crystal; space group; case; theory; result; experimental value
zircon-type ScVO4; -; rhenium-on-vanadium substitution (Re_V), on 1 of 8 sublattice sites; hybrid DFT (HSE06); "computed maximum gap around the Fermi energy 2.559 eV; computed occupied-unoccupied gap 1.647 eV; net spin magnetic moment per cell 2 μ_B"; undoped ScVO4 (I41/amd): optical gap 3.49 eV (77 K, lowest band of the luminescence excitation spectrum)
LiNbO3-type ZnSnO3; R3c; Ge substituting for Sn, 1 in 8; GW (G0W0 from HSE06); "computed maximum gap around the Fermi energy 3.622 eV; computed occupied-unoccupied gap 3.622 eV"; undoped ZnSnO3 (R3c): band gap 3.4 eV
cubic pyrochlore Ca2Nb2O7; -; -; hybrid DFT (HSE06); "computed maximum gap around the Fermi energy 2.924 eV; computed occupied-unoccupied gap 2.924 eV"; Ca2Nb2O7 (phase not stated): band gap 4.3 eV (powder)
orthorhombic CaN6; Fddd, no. 70; selenium-on-nitrogen substitution (Se_N) (3-fold site), x_Se = 2.08%; DD-PBE0; "computed maximum gap around the Fermi energy 3.784 eV; computed occupied-unoccupied gap 3.784 eV; net spin magnetic moment per cell 1 μ_B; max. atomic spin moment m_s 0.198 μ_B"; -